compound	space group	system	lab value	method	remark	result
SrCd2As2	No. 164	uniaxial [0001] strain of +0.8%	-	SevenNet-0 (machine-learned potential)	-	E(ε) − E(0) 0.230 meV per atom; σ (uniaxial, tension positive) 0.345 GPa
La2SbSe	No. 166	-	-	r²SCAN	-	computed energy band gap 0.00 eV
CsTiI3	P63/mmc	-	-	MACE-MPA-0 (machine-learned potential)	-	mean atomic volume 41.4 Å³/atom
WNbSeTe3	No. 156	shear strain of +2.25% between the [1-100] and [11-20] directions	-	HSE06	-	computed energy band gap 0.00 eV
RuNi3Al4	P4/mmm	-	-	SevenNet-0 (machine-learned potential)	-	bulk modulus 179 GPa
Mg5Lu	P4/mmm	-	-	optPBE-vdW	-	reflectance R at λ = 589 nm 80.15 %; RI at 589 nm 1.648; absorption index k at 589 nm 5.119; RI at 193 nm 0.316; absorption index k at 193 nm 1.389
Pt3CoCu6Al2	No. 8	-	-	r2SCAN+rVV10	doubtful: it includes the strain energy of another functional's geometry	formation energy from the elements -0.34 eV per atom
Ge3SbO4F3	P1	on the lattice of Ge3PO4F3	-	HSE06	-	computed min. direct gap 3.529 eV
Ti6CoPd	No. 200	-	-	MACE-MPA-0 (machine-learned potential)	-	bulk modulus 134 GPa
Nb4ZnSnC2	No. 187	-	-	PBEsol	-	formation energy from the elements -0.48 eV per atom
ZnCdMnNbO6	P1	spins ferromagnetic	-	HSE06	-	maximum atom-resolved spin moment 3.750 μB
In2AlP2As	No. 139	-	-	r²SCAN	-	bulk modulus 86 GPa
NbS2	P63/mmc	-	NbS2 (rhombohedral, R3m): density = 4.4 g/cm³ (298 K)	r2SCAN+D3(BJ)	-	cell parameter a 3.351 Å; length of lattice vector c 23.58 Å; crystal density 4.548 g/cm^3; average nearest-neighbor distance 2.472 Å; minimum distance from S to its nearest neighbors 2.468 Å; maximum distance from S to its first-shell neighbors 2.475 Å
Cr2Mn	No. 12	under biaxial strain of +1.5% in the (010) plane	-	r²SCAN	-	cell parameter a 8.968 Å; cell length b 2.774 Å; length of lattice vector c 5.701 Å; crystal density 7.851 g/cm^3; average nearest-neighbor distance 2.423 Å; minimum distance from Cr to its nearest neighbors 2.420 Å
C16H11ClO	No. 1	-	-	HSE06+D3(BJ)	-	computed energy band gap 3.05 eV
Mg3TiRh4	No. 123	uniaxial [001] strain of +2.4%	-	PBEsol	-	mean atomic volume 14.6 Å³/atom
Ba2PtCu	No. 11	-	-	LDA	-	formation energy from the elements -0.42 eV per atom
YAlO3	R-3c	-	YAlO3 (P63/mmc): volume = 12.34 Å³/atom (diffraction)	r²SCAN	-	mean atomic volume 10.1 Å³/atom
Cd3ZnTe4	No. 160	-	-	SevenNet-l3i5 (machine-learned potential)	-	frequency of the lowest Γ-point optical mode (negative values denote imaginary frequencies) 23.73 cm-1
Ba2InSbP	No. 11	pressurized to 2 GPa	-	v2-sregTM	-	DOS near E_F (about ±0.2 eV) 0.484 states/eV per atom
MgTi3C	No. 221	-	-	LDA	doubtful: it includes the strain energy of another functional's geometry	formation energy from the elements -0.37 eV per atom
BaCaCd2Bi4	Imma	-	-	PET-OMAD-S (machine-learned potential)	without LO-TO splitting	top zone-centre optical mode 139 cm-1
SiCl2F3I	No. 64	pressurized to 0.5 GPa	-	r2SCAN+D3(BJ)	-	computed energy band gap 2.54 eV
Hg7Se5Te2	No. 160	-	-	Stillinger-Weber (force field)	-	shear modulus (VRH average) 16.67 GPa; isotropic Young's modulus in the Voigt–Reuss–Hill (VRH) scheme 44.80 GPa; elastic stiffness coefficient c11 70.95 GPa; elastic stiffness coefficient c12 36.59 GPa; elastic stiffness coefficient c13 34.70 GPa; elastic stiffness coefficient c33 76.39 GPa
Mn3Al2Si	Cmmm	-	-	r²SCAN	-	DOS near E_F (about ±0.2 eV) 0.419 states/eV per atom; spin polarisation near the Fermi level -33.16 %; shear modulus (VRH average) 98.68 GPa; isotropic Young's modulus in the Voigt–Reuss–Hill (VRH) scheme 239.9 GPa; maximum atom-resolved spin moment 2.657 μB; ν_H 0.216
TaNi2Mo8	C2/m	-	-	PBEsol	-	mean atomic volume 14.7 Å³/atom
NaAs3O4Br2	No. 38	-	-	r²SCAN	-	directionally averaged hole effective mass (harmonic mean) 0.991 m_0
Hf2VS2Se4	Cm	+2% biaxial strain in the (001) plane	-	vdW-DF2	doubtful: the result may owe much to the strain of another method's geometry	DOS near E_F (about ±0.2 eV) 0.499 states/eV per atom
Cu4FeSi2S7	C2	-	-	PBEsol+DMFT	not the ground state	maximum dynamically screened moment of a d shell in the paramagnetic state 3.816 μB; largest instantaneous d-electron local moment 3.848 μB
moganite (silicon dioxide)	No. 15	-	SiO2 (amorphous, fused silica): band gap = 9.0 eV (298 K)	HSE06	-	computed energy band gap 7.79 eV
Fe3N8	No. 166	120° spin structure	-	PBEsol	-	magnetic moment per atom 0.00 μ_B/atom
C12H12N2Se2	P-1	at 3 GPa	-	HSE06+D3	-	computed energy band gap 2.87 eV